Simulation summary

formula; symmetry; case; functional; remark; result; experimental value
InGa3N4; P3m1; -; GW (G0W0@PBE); -; calculated band-gap energy 1.46 eV; In0.25Ga0.75N (alloy, wurtzite, P63mc): band gap = 2.71 eV (film, spectroscopic ellipsometry)
magnesium zinc telluride MgZnTe2; R3m; -; SevenNet-l3i5 (machine-learned potential); without LO-TO splitting; highest-frequency Γ mode without LO–TO splitting 242 1/cm; -
cubic perovskite cesium magnesium fluoride; -; [111] axis strained by +3%, remaining dimensions unchanged; HSEsol; -; calculated band-gap energy 8.69 eV; -
FePtNi6; Pmm2; -1% biaxial strain in the (001) plane; TPSS; -; total magnetic moment per atom 0.89 μ_B/atom; -
molybdenum ditelluride; -; 2D slab; PBEsol; -; VBM depth below vacuum 4.08 eV; -
Ga3AlP2As2; Cm; -; WC; -; calculated band-gap energy 1.02 eV; -
copper magnesium cadmium arsenide Cu3Mg2CdAs4; P-42m; -; PET-OMat-S (machine-learned potential); -; lowest zone-centre optic mode frequency (negative when imaginary) -27.29 1/cm; -
bismuth manganese aluminum oxide Bi2Mn2Al2O9; Pbam; -; PBE+U; -; total magnetic moment per atom 0.00 μ_B/atom; -
tantalum molybdenum nitride TaMo5N6; C2/m; -; MACE-MPA-0 (machine-learned potential); -; formation energy per atom -0.48 eV/atom; -
Hg3SeTe2; P3m1; -3.6% [0001] uniaxial strain; PBEsol; -; mean ε_trans 1.103 %; -
aluminum gallium nitride AlGa3N4; P3m1; -; PBEsol; -; bulk modulus B 192 GPa; -
wurtzite aluminum nitride; -; -; PBE+SOC; -; V/N 10.6 Å³ per atom; volume = 10.43 Å³/atom (diffraction)